First-principles data

- C2H6O2S [Cmcm]: HSE06+D3 (remark: doubtful: two programs disagree under rVV10) lattice constant a 7.083 Å, lattice constant c 7.183 Å [experimental value: a = 7.129, b = 7.932, c = 7.177 Å (4 K, diffraction, on the paper's own axes)]
- TaSn₂S₆ [C2/m]: r²SCAN+D3(BJ) mean distance from the Ta site to its 6 nearest neighbours 2.477 Å
- NaAu₃VTe₄ [P4̄3m]: rMS-RPBEl net magnetic moment 0.11 μB per atom
- BiNbO₄ [Cmc2₁], -1% [100] uniaxial strain: PBEsol hole mass (harmonic mean over directions) 1.496 m_e, energy relative to the unstrained cell 1.221 meV/atom, uniaxial stress, positive in tension -2.776 GPa
- CdZnS₂ [P4̄m2], +1.6% (110) biaxial strain: HSE06@PBE calculated smallest direct gap 2.377 eV
- Co₂Pt₆Ni [Fmmm]: N12 net magnetic moment 0.73 μB per atom
- Pb₃MoO₆ [C2/m]: r2SCAN mean electron effective mass 0.70 electron masses
- In₂Au₂Sn₃ [I4/mmm], +1.5% uniaxial deformation along [010], cell otherwise fixed: PBEsol mean distance to the nearest neighbour 3.069 Å, shortest distance from In to its first shell of neighbours 2.962 Å, longest distance from In to its first shell of neighbours 3.736 Å